Simulation summary

Calculations on Au2S3Si (Cmc2_1) (in the unit cell of Ag2SiS3) with HSE yield a calculated smallest direct gap of 2.336 eV.
With GGA-PBEsol, we obtain for Al2BiSe (R-3m) a density of 6.317 g/cm³, a mean distance to the nearest neighbour of 2.792 Å, a lattice constant a of 3.960 Å, a lattice constant c of 19.86 Å and a mean distance from the Al site to its 6 nearest neighbours of 2.823 Å.
Calculations on beta-NNb2 with LDA yield a formation energy of -1.24 eV per atom. When it is measured, the formation enthalpy is -0.8832 eV/atom (298.15 K, combustion bomb calorimetry).
Calculations on BaS3Sn2 (I4/mmm) with LDA yield a volume of 26.1 Å³ per atom. In experiments on BaS3Sn2 (P21/m), the volume is 26.70 Å³/atom (diffraction).
Calculations on Cs2Cu2Cl2IBr (Amm2) (+1.5% uniaxial strain along [001]) with r²SCAN yield a volume of 32.2 Å³ per atom.
With HSE, we obtain for AlRhRu (Cmcm) (in the unit cell of RuCoAl) (remark: without LO-TO splitting) a highest zone-center phonon of 378 cm⁻¹.
With RPA@r2SCAN, we obtain for CLiNO (Cmcm) a formation energy of -0.27 eV per atom.
With HSE, we obtain for MgCd4SeTe4 (Imm2) a lattice constant a of 4.570 Å, a lattice constant b of 4.575 Å, a lattice constant c of 32.06 Å, a density of 5.268 g/cm³ and a mean distance to the nearest neighbour of 2.773 Å.
With HSE, we obtain for NaTlSSe (I212121) a formation energy of -0.65 eV per atom.
Calculations on AgGaSc (P-6m2) (uniaxially strained by +1.5% along [1-100], zero transverse strain) with r²SCAN yield a mean distance to the nearest neighbour of 2.741 Å, a shortest distance from Ga to its first shell of neighbours of 2.592 Å and a longest distance from Ga to its first shell of neighbours of 2.607 Å.
Calculations on ZrGaAl (P4/nmm) with vdW-DF-cx yield a volume of 17.7 Å³ per atom.
With HSE, we obtain for chalcopyrite CuGaS2 (I-42d) a formation energy of -0.74 eV per atom.
Calculations on ordered PbGe0.25Sn0.75 (Amm2) (-1.6% (010) biaxial strain) with GGA-PBEsol yield a density of states within about 0.2 eV of the Fermi level of 0.176 states/eV per atom, an energy relative to the unstrained cell of 3.831 meV/atom and a mean in-plane stress, positive in tension of -1.029 GPa.
Calculations on NbMoIr2Al4 (P-4m2) with LDA yield a volume of 14.7 Å³ per atom.
With r²SCAN, we obtain for F6PbW (R-3) a lowest optical phonon at the zone centre (negative if imaginary) of 70.30 cm⁻¹.
With GGA-PBEsol, we obtain for Ba2IrO6Zn (Fm-3m) (under 6 GPa) (remark: not the ground state) a volume of 12.5 Å³ per atom.
Calculations on CuMg4Zn (I422) with GGA-PBEsol yield a formation energy of -0.09 eV per atom.
With GGA-PBEsol, we obtain for Mn6N (P-31m) (-0.8% (0001) biaxial strain) a volume of 9.6 Å³ per atom.
With GGA-PBEsol, we obtain for CInMoTi (P6_3mc) an elastic constant C33 of 290.0 GPa, an elastic constant C44 of 109.6 GPa, a Poisson's ratio (Hill average) of 0.233, a longitudinal speed of sound in a polycrystal of 6.316 km/s, a transverse speed of sound in a polycrystal of 3.728 km/s and an elastic Debye temperature of 506.3 K.
Calculations on Ba2AlGeP (P21/m) with HSE (remark: doubtful: it includes the strain energy of another functional's geometry) yield a formation energy of -0.82 eV per atom.
Calculations on Zr2PdNi3In2 (P-4m2) with GGA-PBEsol yield an elastic constant C33 of 202.3 GPa, an elastic constant C44 of 69.41 GPa, a Poisson's ratio (Hill average) of 0.352, a longitudinal speed of sound in a polycrystal of 4.962 km/s, a transverse speed of sound in a polycrystal of 2.370 km/s and an elastic Debye temperature of 316.6 K.
With r²SCAN, we obtain for MgSiZr2 (P4/mmm) (in the unit cell of MgZr2Ga) a density of states within about 0.2 eV of the Fermi level of 0.849 states/eV per atom, a mean Fermi velocity of 3.689 10⁵ m/s, a Drude plasma energy (mean over directions) of 4.723 eV, a Drude plasma energy (in the basal plane) of 4.860 eV, a Drude plasma energy (along c) of 4.435 eV and a resistivity times mean free path, ρλ (mean over directions) of 10.29 10⁻¹⁶ Ω m².
Calculations on As2La2O2PdZn (P-4m2) (uniaxially strained by +0.8% along [100]) with HSE yield a volume of 18.8 Å³ per atom.
With GGA-PBEsol, we obtain for AgCl6LiPb2 (R3) (remark: without LO-TO splitting) a highest zone-center phonon of 229 cm⁻¹.